Task: estimate the GGA-PBE result for SrPbTa2O6 (strontium lead tantalum oxide) (Fm-3m).
Answer: volume 13.5 Å³ per atom

Q: What does GGA-PBEsol give for ordered Al0.5In1.5O3 (Cm) (same cell size and shape as AlGa3O6)?
A: The hole effective mass m_h* harmonically averaged over directions is 1.482 mₑ.

Q: What does GGA-PBE give for NbTa2CN2 (Imm2)?
A: The cell parameter a is 5.871 Å, the b is 9.232 Å, the lattice parameter c is 5.223 Å, the density ρ is 11.61 g/cc, the avg. NN distance r_NN is 2.100 Å and the min. C–1NN distance is 2.085 Å.

Q: What does PBEsol+SOC give for B1 KCl?
A: The computed minimum vertical band gap is 5.048 eV.
Measurements on it find a band gap of 8.7 eV.

Task: estimate the GGA-PBEsol result for WNbMo2 (Fm-3m).
Answer: incompressibility 268 GPa

Q: What does r²SCAN give for ordered CdS0.5Se0.5 (R3m) ((0001) in-plane biaxial strain of +1.5%)?
A: The hole effective mass m_h* harmonically averaged over directions is 0.333 mₑ.

Task: estimate the rev-vdW-DF2 result for Sr2BiTaO6 (strontium bismuth tantalum oxide) (Pmm2) (remark: doubtful).
Answer: m_e* 2.93 mₑ

Task: estimate the HSE result for CdCl2-type CoCl2 (R-3m).
Answer: largest on-site spin moment 2.689 μ_B
In experiments on it, the ordered moment is 3.15 μB (for Co, 4.2 K).

Q: What does DFT-LDA give for Sn3ZnO4 (Fmm2)?
A: The formation energy per atom is -1.44 eV atom⁻¹.

Task: estimate the GGA-PBE result for Al4YBN6 (P3m1) (pressure: 12 GPa).
Answer: computed minimum vertical band gap 2.806 eV

Q: What does HSE06@PBE give for zinc-blende BP?
A: The computed bandgap is 1.99 eV.
In the lab, BP (F-43m) shows a band gap of 2.0 eV (298 K).

Task: estimate the rVV10 result for WMoBi2Cl2 (P-6m2).
Answer: magnetic moment 0.16 μB/atom

Task: estimate the PBE+D3 result for ordered Hg0.8Zn0.2S (R3m) ((10-10) in-plane biaxial strain of -0.8%).
Answer: volume 24.6 Å³ per atom

Task: estimate the vdW-DF-C09 result for intermetallic Ni3Ru4 (I4/mmm) (remark: doubtful: it includes the strain energy of another functional's geometry).
Answer: formation energy per atom 0.13 eV atom⁻¹

Task: estimate the GGA-PBEsol result for L11 CuNi (biaxially strained by -3.6% in the (0001) plane, cell otherwise fixed) (remark: doubtful).
Answer: magnetic moment 0.00 μB/atom

Task: estimate the HSE06@PBE result for ordered W0.75Mo0.25Se2 (Pmm2).
Answer: computed bandgap 1.24 eV